DFT results

## InTaI6 in P-31c
r2SCAN+rVV10 results
mean atomic volume: 39.2 Å^3/atom

## La3MnO3NTe in P4/nmm
r²SCAN results
mean atomic volume: 19.5 Å^3/atom

## zincospiroffite (Zn2Te3O8)
r²SCAN results
mean atomic volume: 14.8 Å^3/atom
lab value: volume = 14.82 Å³/atom (diffraction)

## Ra4SrUO8 in P-1
r²SCAN results
mean atomic volume: 20.2 Å^3/atom

## LiSi2BO6 in P1
r²SCAN results
mean atomic volume: 10.6 Å^3/atom
lab value: LiSi2BO6 (P21): volume = 11.12 Å³/atom (diffraction)

## Li2VIO7 in P1
r2SCAN+U results
mean atomic volume: 11.3 Å^3/atom

## Zn2GaAlTe4 in Ama2
r²SCAN results
mean atomic volume: 30.3 Å^3/atom

## ScReOs2B2 in P-62m
r²SCAN results
mean atomic volume: 12.0 Å^3/atom

## Na2AlBO4 in Pc
r²SCAN results
mean atomic volume: 10.4 Å^3/atom

## ErMo2Al4 in I4/mmm
r²SCAN results
mean atomic volume: 17.0 Å^3/atom

## Sc2InGa in Pmmm
r²SCAN results
mean atomic volume: 20.5 Å^3/atom

## RbHgAsO4 in I-4
HSE results
mean atomic volume: 19.0 Å^3/atom

## NaNiRuO4 in P-1
r2SCAN+U results
mean atomic volume: 12.2 Å^3/atom

## Ba2FeNbO6 in Fm-3m
r²SCAN results
mean atomic volume: 13.4 Å^3/atom

## Ni2Ga in Pnma, no spin
GGA-PBE results
mean atomic volume: 11.8 Å^3/atom

## NaTh2O3F3 in P3
r²SCAN results
mean atomic volume: 13.6 Å^3/atom

## Sc9Ir4Ge in P63/mmc
r²SCAN results
mean atomic volume: 19.6 Å^3/atom

## Nd2ZnO4 in I-4m2
r²SCAN results
mean atomic volume: 14.0 Å^3/atom

## Be2SeI2 in I-4m2
r²SCAN results
mean atomic volume: 26.4 Å^3/atom

## AgFeCl6 in P2/m
r2SCAN+U+rVV10 results
mean atomic volume: 23.7 Å^3/atom

## RbSb(AsO4)2 in P-3
r2SCANh results
mean atomic volume: 16.0 Å^3/atom

## CuMnF4 in P-1
r2SCAN+U results
mean atomic volume: 12.2 Å^3/atom

## LiNiF4 in P2
r2SCAN+U results
mean atomic volume: 10.4 Å^3/atom

## Na2CO2(C2O4) in C2/m
HSE results
mean atomic volume: 15.7 Å^3/atom

## MnCuGe in P3m1
r²SCAN results
mean atomic volume: 16.1 Å^3/atom

## MnSc2CrO7 in C2/m
r2SCAN+U results
mean atomic volume: 10.1 Å^3/atom

## K2FeO4 in P-3m1
r2SCAN+U results
mean atomic volume: 17.1 Å^3/atom

## scheelite TmVO4
GGA-PBE results
mean atomic volume: 11.7 Å^3/atom
lab value: TmVO4 (I41/amd): volume = 12.66 Å³/atom (diffraction)

## CrB-type ZrAl in Cmcm
r²SCAN results
mean atomic volume: 19.6 Å^3/atom

## LaNi12B6 in R-3m
GGA-PBE results
mean atomic volume: 10.4 Å^3/atom
lab value: LaNi12B6 (Cmc21): volume = 10.37 Å³/atom (diffraction)

## KPtAs in P21/c
r²SCAN results
mean atomic volume: 26.0 Å^3/atom

## Zr2Be3Si in P63/mmc
GGA-PBE results
mean atomic volume: 13.6 Å^3/atom